Computed values

As2Te2Se (space group P2_1/c) was studied in r2SCAN+D4, where its bulk modulus equals 19 GPa. Mg2Pt3O8 (space group R3m) was studied in r2SCAN meta-GGA, where its bulk modulus equals 118 GPa. LiCo(PO4)F (space group P-1) was studied in r2SCAN+U, where its bulk modulus equals 92 GPa. Within r2SCAN meta-GGA, Ta5Nb4Ni28 (space group P2_1/m) is found to have a bulk modulus of 237 GPa. Within r2SCAN+D4, Hf2Zr2AsN4Br2 (space group R-3m) is found to have a bulk modulus of 69 GPa. RhAsS (space group P2_13) was studied in r2SCAN+rVV10, where its bulk modulus equals 161 GPa. NiAl4 (space group Imma) was studied in r2SCAN meta-GGA, where its bulk modulus equals 110 GPa. Within r2SCAN meta-GGA, LiAg2SbSeS3 (space group Pc) is found to have a bulk modulus of 41 GPa. Within r2SCAN meta-GGA, Sc23VO32 (space group P4/mmm) is found to have a bulk modulus of 194 GPa. Within r2SCAN meta-GGA, ScNbB4 (space group P6/mmm) is found to have a bulk modulus of 244 GPa. ErCoGe (space group P-62m) was studied in r2SCAN meta-GGA, where its bulk modulus equals 103 GPa. Within r2SCAN+rVV10, BiCoTe (space group P2_13) is found to have a bulk modulus of 96 GPa. Within r2SCAN+rVV10, Sn3As4 (space group P-43m) is found to have a bulk modulus of 45 GPa. TeS2O8 (space group P-1) was studied in r2SCAN+rVV10, where its bulk modulus equals 24 GPa. Within r2SCAN meta-GGA, Li3Au2Sn2 (space group P-4m2) is found to have a bulk modulus of 64 GPa. Sc4SiBiTe2 (space group R-3m) was studied in r2SCAN meta-GGA, where its bulk modulus equals 67 GPa. Within r2SCAN+rVV10, CdSn2I6 (space group C2/m) is found to have a bulk modulus of 20 GPa. CsGaS2-mC16 was studied in r2SCAN+rVV10, where its bulk modulus equals 19 GPa. Sc2WC3 (space group P3112) was studied in r2SCAN meta-GGA, where its bulk modulus equals 221 GPa. Within r2SCAN+rVV10, AlSi4C4N (space group Pmn21) is found to have a bulk modulus of 226 GPa. Within r2SCAN meta-GGA, RbAuAl2Te4 (space group P1) is found to have a bulk modulus of 10 GPa. Dy2FeB6 (space group Pmma) was studied in r2SCAN meta-GGA, where its bulk modulus equals 199 GPa. Within r2SCAN meta-GGA, orthorhombic lanthanum manganite is found to have a bulk modulus of 172 GPa. In the lab, it shows a bulk modulus of 100 GPa (orthorhombic perovskite, 300 K, synchrotron powder XRD in diamond anvil cell). Ag2TiO3 (space group Cmcm) was studied in r2SCAN+U, where its bulk modulus equals 50 GPa. Within r2SCAN meta-GGA, Rb6Cr7Te10 (space group Amm2) is found to have a bulk modulus of 16 GPa. Within r2SCAN+rVV10, Sc3SbTe2 (space group Cmcm) is found to have a bulk modulus of 70 GPa. Within r2SCAN+rVV10, KSbSeS (space group P1) is found to have a bulk modulus of 17 GPa. Within r2SCAN+rVV10, Mg2TaN2 (space group P-3m1) is found to have a bulk modulus of 145 GPa. ordered In0.5Ga0.5S (space group Pnma) was studied in r2SCAN+rVV10, where its bulk modulus equals 36 GPa. Si3O6S (space group Cmm2) was studied in r2SCAN+rVV10, where its bulk modulus equals 29 GPa. Within r2SCAN meta-GGA, Sc2NbB5 (space group Cmcm) is found to have a bulk modulus of 218 GPa. KBaCu2Sb2 (space group P2_1/c) was studied in r2SCAN+rVV10, where its bulk modulus equals 44 GPa.